{"compound": "LaBi3", "system": "(111) film, about 9 Å thick, with Pb for the outermost Bi", "method": "DFT-HSE06", "remark": "doubtful: the step to a band edge, which was taken from another method's bands, may not hold here", "work function [eV]": 3.67}
{"compound": "TaNbAsP", "space_group": "Imm2", "system": "(100) surface, 6.7 Å film", "method": "DFT (LDA)", "work function [eV]": 4.88}
{"compound": "NiCuAl3", "space_group": "P3m1", "system": "(11-20) surface, 8.1 Å film", "method": "DFT (LDA)", "work function [eV]": 4.76}
{"compound": "CoAg", "space_group": "P-6m2", "system": "(11-20) surface, 5.4 Å film", "method": "DFT (LDA)", "work function [eV]": 4.61}
{"compound": "(100)-oriented W2MoGe2Si4 surface", "space_group": "Fmm2", "system": "6.9 Å film", "method": "r²SCAN+SOC", "work function [eV]": 4.33}
{"compound": "(11-20)-oriented RuCoAl4 surface", "space_group": "R-3m", "system": "8.1 Å film", "method": "DFT-PBE", "work function [eV]": 4.36}
{"compound": "InVSe4", "space_group": "Pmn2_1", "system": "sheet, 2 layers", "method": "vdW-DF-C09", "remark": "doubtful", "work function [eV]": 5.46}
{"compound": "(0001)-oriented β-Sn3N4 surface", "system": "5.2 Å film", "method": "DFT-PBE", "work function [eV]": 5.72}
{"compound": "(110)-oriented IrNiSi2 surface", "space_group": "Pmm2", "system": "6.7 Å film", "method": "DFT-PBEsol", "work function [eV]": 4.91}
{"compound": "MoWTe4", "system": "sheet", "method": "DFT-r2SCAN", "work function [eV]": 4.62}
{"compound": "(11-20)-oriented RuCo3Ni2 surface", "space_group": "P3m1", "system": "6.3 Å film", "method": "DFT-PBEsol", "work function [eV]": 4.58}
{"compound": "ZrSeTe", "space_group": "P3m1", "system": "sheet, 2 layers", "method": "DFT (LDA)", "remark": "doubtful", "work function [eV]": 5.14}
{"compound": "(11-20)-oriented hcp Rh surface", "system": "5.5 Å film", "method": "rev-vdW-DF2", "work function [eV]": 4.51, "expt.": "Rh (Fm-3m): work function = 4.58 eV (outgassed surface, thermionic emission)"}
{"compound": "Fe3Pt", "system": "(111) film, about 11 Å thick, with Mn for the outermost Fe", "method": "revPBE", "work function [eV]": 4.42}
{"compound": "(110)-oriented rocksalt TaC surface", "space_group": "Fm-3m", "system": "9.4 Å film", "method": "DFT (LDA)", "work function [eV]": 4.05, "expt.": "TaC (Fm-3m): work function = 4.38 eV"}
{"compound": "Ti2SiGe", "system": "(010) film, about 7 Å thick (on the ordered crystal's own axes), with Pd for the outermost Ge", "method": "DFT-r2SCAN", "work function [eV]": 4.03}
{"compound": "HfNbC2", "space_group": "R-3m", "system": "(11-20) surface, 8.0 Å film", "method": "DFT-PBE", "work function [eV]": 3.61}
{"compound": "Pt2AgZn", "space_group": "P4/mmm", "system": "(110) surface, 6.1 Å film", "method": "DFT-PBE", "work function [eV]": 4.91}
{"compound": "(010)-oriented V2TaMoC4 surface", "space_group": "C2/m", "system": "4.5 Å film", "method": "vdW-DF-cx", "work function [eV]": 4.25}
{"compound": "Nb2C", "system": "(10-10) film, about 8 Å thick", "method": "RPBE", "work function [eV]": 3.12}
{"compound": "CoPtAl2", "space_group": "Pmc21", "system": "(010) surface, 20.6 Å film", "method": "DFT (LDA)", "work function [eV]": 5.08}
{"compound": "dhcp Al", "space_group": "P63/mmc", "system": "(0001) surface, 4.7 Å film", "method": "DFT-r2SCAN", "work function [eV]": 4.19, "expt.": "Al (phase not stated): work function = 4.2 eV (average over surfaces)"}
{"compound": "(10-10)-oriented HfZr2N3 surface", "space_group": "P-3m1", "system": "8.3 Å film", "method": "DFT-PBEsol", "work function [eV]": 3.79}
{"compound": "(010)-oriented FeB-type YPt surface", "system": "6.7 Å film", "method": "DFT-PBEsol", "work function [eV]": 3.82}
{"compound": "(11-20)-oriented Pb2SeTe surface", "space_group": "R-3m", "system": "6.6 Å film", "method": "DFT-PBE", "work function [eV]": 4.28}
{"compound": "(10-10)-oriented TaW2N3 surface", "space_group": "P-62c", "system": "4.3 Å film", "method": "DFT-PBE", "work function [eV]": 4.03}
{"compound": "(110)-oriented Fe2PtNi3 surface", "space_group": "P4/mmm", "system": "7.3 Å film", "method": "DFT-PBEsol", "work function [eV]": 4.89}
{"compound": "Pd", "space_group": "Fm-3m", "system": "(111) surface, 6.7 Å film", "method": "DFT-PBE", "work function [eV]": 5.21, "expt.": "work function = 5.67 eV ((111) face, from a review of measurements)"}
{"compound": "FeCoNi", "space_group": "P3m1", "system": "(11-20) surface, 8.0 Å film", "method": "DFT-PBE", "work function [eV]": 4.83}
{"compound": "MnSb", "system": "(10-10) film, about 10 Å thick", "method": "DFT-r2SCAN", "work function [eV]": 4.67}
{"compound": "Nb2VCN2", "space_group": "I4/mmm", "system": "(001) surface, 13.4 Å film", "method": "DFT-r2SCAN", "work function [eV]": 2.97}
{"compound": "VSSe", "space_group": "P3m1", "system": "sheet, 1 layer", "method": "DFT-PBEsol", "remark": "doubtful", "work function [eV]": 4.93}